Calculated properties

Experiment gives FeAl2O4 (Fd-3m) a C44 of 133.5 GPa (hercynite, spinel, single crystal, 298 K).
Task: estimate the rev-vdW-DF2 result for FeAl2O4 spinel.
Answer: elastic stiffness coefficient c33 244 GPa, elastic stiffness coefficient c44 106 GPa and elastic stiffness coefficient c66 106 GPa

Q: What does G0W0@HSE06 give for orthorhombic Ba2SmInSe5 (No. 36) (at the r2SCAN+rVV10 geometry) (remark: 4f levels left out)?
A: The theoretical Eg (direct) is 2.60 eV.

In the lab, KF (Fm-3m) shows a bulk modulus of 30.5 GPa (NaCl structure, 298 K, adiabatic).
Q: What does AFQMC, under hydrostatic pressure give for KF (Fm-3m) (on the r2SCAN structure) (remark: in a supercell of 8 atoms, carried to the infinite crystal by the RPA)?
A: The K0 is 44 GPa.

In the lab, Ba3Ta2Se9 (P21/c) shows a band gap of 1.6 eV (monoclinic Ba3TM2Se9 type, powder, 298 K, UV-vis diffuse reflectance).
Q: What does G0W0@r2SCAN give for monoclinic Ba3Ta2Se9 (No. 14) (at the r2SCAN+rVV10 geometry)?
A: The theoretical Eg (direct) is 2.30 eV.

Q: What does PBE0 give for orthorhombic KH3Se2O6 (No. 60)?
A: The atomic volume is 14.3 Å3/atom.

Task: estimate the r2SCAN0 result for monazite NdPO4 (remark: 4f levels left out).
Answer: theoretical Eg (direct) 8.77 eV

In the lab, Mg7Si4O14(OH)2 (Pmma) shows a volume of 9.28 Å³/atom (diffraction).
Task: estimate the revTPSS result for monoclinic Mg7Si4O14(OH)2 (No. 5).
Answer: atomic volume 9.4 Å3/atom

Experimentally, Ba2InSbSe5 (Cmc21) has a band gap of 1.92 eV (powder).
Q: What does hybrid DFT (HSE06) give for Ba2InSbSe5 (Cmc21) (on the r2SCAN+rVV10 structure)?
A: The theoretical energy gap is 1.47 eV.

As measured, RbF (Fm-3m) has a C44 of 9.1 GPa (rock salt, single crystal).
Q: What does LAK give for rock-salt RbF (Fm-3m)?
A: The elastic stiffness coefficient c33 is 78.5 GPa, the elastic stiffness coefficient c44 is 10.0 GPa and the elastic stiffness coefficient c66 is 10.0 GPa.

When Ta4AlC3 (P63/mmc) is measured, the highest zone-centre phonon is 685 cm⁻¹ (α, highest Raman-active mode, E1g, Raman spectroscopy).
Task: estimate the r2SCAN0 result for hexagonal Ta4AlC3 (No. 194) (remark: without LO-TO splitting).
Answer: highest optical phonon frequency at Γ 732 1/cm

Experiment gives LiBr (Fm-3m) a zone-centre TO phonon of 170.9 cm⁻¹ (300 K).
Task: estimate the PBE+D3 result for rock salt LiBr (No. 225).
Answer: νTO(Γ) 186 1/cm

In the lab, Rb5Li6B11O22 (C2) shows a volume of 12.34 Å³/atom (153 K, diffraction).
Task: estimate the DFT (LDA) result for Rb5Li6B11O22 (C2).
Answer: atomic volume 11.7 Å3/atom

Experiment gives MnS (F-43m) an ordered moment of 5 μB (β, zinc blende, for Mn).
Q: What does RPBE give for zinc blende MnS?
A: The spin moment per Mn atom is 3.98 μB.

Task: estimate the OFR2 result for rock salt YbTe.
Answer: formation enthalpy -1.69 eV per atom

Task: estimate the PET-OMATPES (a learned potential that was trained on r2SCAN), at its own relaxed structure and not DFT's result for Heusler Mn2VGa (No. 225).
Answer: formation enthalpy -0.39 eV per atom

Experimentally, Rb2O (Fm-3m) has a cohesive energy of 177.8 kcal/mol (atomization energy per formula unit).
Task: estimate the AFQMC result for antifluorite Rb2O (No. 225) (at the r2SCAN+rVV10 geometry).
Answer: E_coh 2.54 eV per atom

Q: What does PBEsol-1/2 give for orthorhombic Sr2SnS3F2 (No. 62) (r²SCAN-relaxed geometry)?
A: The theoretical Eg (direct) is 2.81 eV.

As measured, HfN (Fm-3m) has a shear modulus of 174 GPa (rock salt), a Young's modulus of 420 GPa (ceramic, 298 K, 5% porosity), a Poisson's ratio of 0.25 (cubic), a C11 of 679 GPa (295 K, neutron scattering) and a C12 of 119 GPa (295 K, neutron scattering).
Q: What does revTPSS give for rock-salt HfN (Fm-3m)?
A: The isotropic shear modulus is 162 GPa, the orientation-averaged Young's modulus is 409 GPa, the Poisson's ratio (polycrystalline average) is 0.261, the elastic stiffness coefficient c11 is 636 GPa, the elastic stiffness coefficient c12 is 110 GPa and the elastic stiffness coefficient c13 is 110 GPa.

Experimentally, Ba2BiFeS5 (Pnma) has a = 12.096, b = 8.893, c = 8.824 Å (orthorhombic Pnma, powder, 300 K, synchrotron XRPD Rietveld, on the paper's own axes).
Task: estimate the DFT (LDA) result for orthorhombic Ba2BiFeS5 (No. 62).
Answer: lattice parameter a 11.762 angstrom, b 8.829 angstrom and c 8.311 angstrom

Experiment gives VN (Fm-3m) a band gap of 0 eV (NaCl type, a metal, no gap).
Q: What does PBE0 give for rock salt VN (No. 225)?
A: The theoretical energy gap is 2.07 eV.

Experiment gives InAs (F-43m) a bulk modulus of 57.9 GPa (zincblende).
Task: estimate the MS2 result for zinc-blende InAs (F-43m).
Answer: K0 56 GPa

Q: What does DFT-PBE give for chalcopyrite CuGaS2 (remark: the highest of several in any direction)?
A: The longitudinal optical phonon frequency at the Γ point is 365 1/cm.

Task: estimate the r2SCAN+rVV10 result for orthorhombic EuCdGeS4 (No. 40).
Answer: formation enthalpy -1.16 eV per atom

Task: estimate the BLYP result for chalcopyrite AgAlTe2.
Answer: formation enthalpy -0.51 eV per atom

When CuSO4 (Pnma) is measured, the ordered moment is 1 μB (powder, for Cu, neutron diffraction).
Q: What does hybrid DFT (HSE06) give for chalcocyanite (CuSO4)?
A: The spin moment per Cu atom is 0.80 μB.

Task: estimate the r2SCANh result for hexagonal Sc3In (P63/mmc).
Answer: formation enthalpy -0.39 eV per atom

Q: What does r2SCANh give for rhombohedral B6P (No. 166) (r²SCAN-relaxed geometry)?
A: The theoretical Eg (direct) is 3.36 eV.

Q: What does r2SCANh give for NbRh3 (Pm-3m)?
A: The isotropic shear modulus is 168 GPa, the orientation-averaged Young's modulus is 422 GPa, the Poisson's ratio (polycrystalline average) is 0.254, the elastic stiffness coefficient c11 is 457 GPa, the elastic stiffness coefficient c12 is 200 GPa and the elastic stiffness coefficient c13 is 200 GPa.

Q: What does AM05 give for Sc5Ga3 (P63/mcm)?
A: The magnetization M is 0.00 Bohr magnetons per atom.

When RbCl (Fm-3m) is measured, the shear modulus is 7.4 GPa (polycrystal, 298 K), the Young's modulus is 19.73 GPa (NaCl structure, polycrystal, 298 K, Voigt-Reuss-Hill average of single-crystal constants, from single-crystal elastic constants), the Poisson's ratio is 0.3 (polycrystal, 298 K), the C11 is 36.1 GPa (cubic, 298 K) and the C12 is 6.3 GPa (295 K).
Task: estimate the rev-vdW-DF2 result for rock salt RbCl.
Answer: isotropic shear modulus 8.61 GPa, orientation-averaged Young's modulus 22.1 GPa, Poisson's ratio (polycrystalline average) 0.285, elastic stiffness coefficient c11 43.1 GPa, elastic stiffness coefficient c12 4.2 GPa and elastic stiffness coefficient c13 4.2 GPa

Measurements on AgBr (Fm-3m) find a bulk modulus of 40.7 GPa (298 K, adiabatic).
Q: What does BLYP give for rock salt AgBr?
A: The K0 is 31 GPa.

Experimentally, PrFe4P12 (Im-3) has a = 7.815 Å (filled skutterudite).
Task: estimate the PBE0 result for cubic PrFe4P12 (No. 204).
Answer: lattice parameter a 7.748 angstrom